Computed values

With DFT-r2SCAN, we obtain for LiScSSe in Cc (remark: doubtful) a hole effective mass m<sub>h</sub>* harmonically averaged over directions of 3.086 m_e. Calculations on CaLiPb in I4/mmm with DFT-HSE06 yield an average volume per atom of 27.4 Å^3/atom. In the lab, CaLiPb (P-6m2) shows a volume of 25.73 Å³/atom (293 K, diffraction). With DFT (LDA), we obtain for tetragonal AlAs<sub>2</sub>Ga<sub>2</sub>P in #119 (+0.8% biaxial strain parallel to (001)) a strain energy of 1.033 meV/atom and a mean biaxial stress (tension positive) of 0.976 GPa. With MACE-MPA-0 (machine-learned potential), we obtain for Al3BP3As in Pmm2 a θ<sub>D</sub> from elastic constants of 473.7 K. With BLYP, we obtain for Ti2RhPtGa2 in P-6m2 (+0.8% biaxial strain in the (0001) plane) an average volume per atom of 16.0 Å^3/atom. With DFT-PBEsol, we obtain for monoclinic Cd<sub>3</sub>MgS<sub>2</sub>Se<sub>2</sub> in #6 an electron effective mass of 0.12 m_e. Calculations on orthorhombic O<sub>4</sub>WY in #65 with DFT-HSE06 yield a formation energy from the elements of -2.61 eV atom⁻¹. With DFT-r2SCAN, we obtain for cubic BiHgNaSr in #216 (remark: without LO-TO splitting) a maximum zone-center phonon frequency (no LO-TO splitting) of 131 cm⁻¹. Calculations on rhombohedral ordered Mg<sub>0.2</sub>Hg<sub>0.8</sub>S in #160 with DFT-r2SCAN (remark: doubtful: the gap is so narrow that the bands may be inverted) yield a hole effective mass m<sub>h</sub>* harmonically averaged over directions of 0.109 m_e. With DFT-r2SCAN, we obtain for TaTiWMo in F-43m a formation energy from the elements of -0.05 eV atom⁻¹. With PET-OMAD-S (machine-learned potential), we obtain for RbTlSn2Cl6 in R3 a formation energy from the elements of -1.23 eV atom⁻¹. With DFT-r2SCAN, we obtain for monoclinic CdNa<sub>2</sub>S<sub>3</sub>SiTe in #8 a lowest ω<sub>opt</sub>(Γ) (< 0 if imaginary) of 53.16 cm⁻¹. With DFT (LDA), we obtain for Heusler FeCo2Sn in Fm-3m a lowest ω<sub>opt</sub>(Γ) (< 0 if imaginary) of 178.0 cm⁻¹. With DFT-HSE06, we obtain for Mn2Pb in P63/mmc (remark: doubtful) an average volume per atom of 21.5 Å^3/atom. With DFT-HSE06, we obtain for monoclinic BrClMg<sub>2</sub>S<sub>4</sub>Sb<sub>2</sub> in #8 an average bond length from Br to its 2 closest atoms of 2.660 Å and an average bond length from Cl to its 2 closest atoms of 2.477 Å. With DFT-PBEsol, we obtain for tetragonal Hf<sub>4</sub>W in #87 a DOS within ~0.2 eV of E<sub>F</sub> of 1.218 states/eV per atom, a polycrystalline shear modulus in the Voigt-Reuss-Hill approximation of 51.52 GPa, an E<sub>Hill</sub> of 135.1 GPa, an elastic stiffness constant C<sub>11</sub> of 164.2 GPa, an elastic stiffness constant C<sub>12</sub> of 92.73 GPa and an elastic stiffness constant C<sub>13</sub> of 86.30 GPa. With DFT-r2SCAN, we obtain for hexagonal SnTi<sub>2</sub> in #194 (-1.5% biaxial strain parallel to (0001)) a calculated bandgap energy of 0.00 eV. Calculations on trigonal CCuNb<sub>2</sub>S<sub>2</sub> in #156 with AM05 yield a DOS within ~0.2 eV of E<sub>F</sub> of 0.278 states/eV per atom. Calculations on tetragonal Ag<sub>3</sub>TaZn<sub>2</sub> in #123 with DFT-r2SCAN yield an average volume per atom of 16.1 Å^3/atom. With DFT-PBEsol, we obtain for orthorhombic BaMn<sub>2</sub>Pb<sub>2</sub> in #69 a DOS within ~0.4 eV of E<sub>F</sub> of 0.707 states/eV per atom, a spin polarization ratio near the Fermi energy of -28.79 %, a highest Γ-point phonon frequency of the simulation cell of 181.7 cm⁻¹ and a largest local magnetic moment (spin contribution) of 3.867 Bohr magnetons. Calculations on cubic Co<sub>2</sub>FeGa in #225 (+2.4% biaxial strain parallel to (001)) with PET-OMat-S (machine-learned potential) yield a lowest ω<sub>opt</sub>(Γ) (< 0 if imaginary) of 192.1 cm⁻¹. Calculations on trigonal BiCdCl<sub>6</sub>Cs in #149 with DFT-HSE06 yield an elastic stiffness constant C<sub>33</sub> of 12.69 GPa, an elastic stiffness constant C<sub>44</sub> of 4.94 GPa, a Poisson's ratio (Voigt–Reuss–Hill average) of 0.336, a longitudinal wave speed c<sub>L</sub> in a polycrystal of 2.414 km s⁻¹, a S-wave velocity of the polycrystalline material of 1.201 km s⁻¹ and a θ<sub>D</sub> from elastic constants of 120.5 K. Calculations on Ti2CuAl2 in I4mm with DFT-PBEsol yield a DOS within ~0.4 eV of E<sub>F</sub> of 0.708 states/eV per atom and a highest Γ-point phonon frequency of the simulation cell of 343.5 cm⁻¹. With DFT-PBEsol, we obtain for tetragonal Al<sub>2</sub>GaInSb<sub>4</sub> in #115 a hole effective mass m<sub>h</sub>* harmonically averaged over directions of 0.085 m_e, a polycrystalline shear modulus in the Voigt-Reuss-Hill approximation of 26.84 GPa, an E<sub>Hill</sub> of 68.43 GPa, an elastic stiffness constant C<sub>11</sub> of 91.85 GPa and an elastic stiffness constant C<sub>12</sub> of 22.04 GPa.